First-principles data

Y2Cu2Sn in Cmmm | r2SCAN | bulk modulus B 79 GPa
Mg3Ga2S6 in R-3m | r2SCAN | bulk modulus B 36 GPa
Cu6Sn5 in C2/c | LDA | bulk modulus B 107 GPa [lab value: bulk modulus 84.4 GPa (ultrasonic pulse-echo)]
Cu8Al3 in C2/m | r2SCAN+rVV10 | bulk modulus B 155 GPa
Mo24AuSi7 in Im-3 | r2SCAN | bulk modulus B 265 GPa
LiZr2N3 in Immm | r2SCAN | bulk modulus B 189 GPa
BaSrGdNbO6 in P21 | r2SCAN+rVV10 | bulk modulus B 144 GPa
Cu8MnV7O32 in Cm | r2SCAN+U+rVV10 | bulk modulus B 98 GPa
Mn3Ga9Ge in P63/mmc | r2SCAN | bulk modulus B 65 GPa
ordered Na0.5Li0.5GaSi2O6 in C2 | r2SCAN+rVV10 | bulk modulus B 130 GPa
CaZr2Ir2 in P4/mbm | r2SCAN | bulk modulus B 136 GPa
Sr2AlNbO6 in Fm-3m | r2SCAN+rVV10 | bulk modulus B 189 GPa
ordered TiSn0.5Si1.5 in C2221 | r2SCAN | bulk modulus B 126 GPa
Er3CuAl3Si2 in P-62m | r2SCAN | bulk modulus B 98 GPa
ZnTe | r2SCAN+rVV10 | bulk modulus B 52 GPa [lab value: bulk modulus 51 GPa (zincblende)]
Pd14AgSb in I4/mmm | r2SCAN | bulk modulus B 174 GPa
Ti16C5N3 in Cm | r2SCAN | bulk modulus B 166 GPa
CsSrH3 in Pm-3m | r2SCAN | bulk modulus B 21 GPa
TiSnO4 in P-421m | r2SCAN+rVV10 | bulk modulus B 225 GPa
DyZnPO in R-3m | r2SCAN | bulk modulus B 111 GPa
La12Ni23Rh36Be in P-6m2 | PBEsol | bulk modulus B 183 GPa
Sc3Te4 in I4/mmm | r2SCAN | bulk modulus B 56 GPa
C4H4I2 in P-1 | r2SCAN+rVV10 | bulk modulus B 10 GPa
Hf3C2N in P-3m1 | r2SCAN+rVV10 | bulk modulus B 261 GPa
Sb8Se3 in R-3m | r2SCAN | bulk modulus B 29 GPa
Sm8RhPd7Sb16 in I-4m2 | r2SCAN | bulk modulus B 74 GPa
RhSb2 in P21/c | r2SCAN | bulk modulus B 114 GPa
Li3MnGa4 in I4/mmm | r2SCAN | bulk modulus B 48 GPa
Eu4As2O in I4/mmm | r2SCAN | bulk modulus B 56 GPa
(NO2)8Au(AsF6)7F6 in P-1 | r2SCAN+rVV10 | bulk modulus B 21 GPa
La4Pb3 in I-43d | r2SCAN+rVV10 | bulk modulus B 49 GPa
Sr6ScAl(BO3)6 in R-3 | r2SCAN | bulk modulus B 99 GPa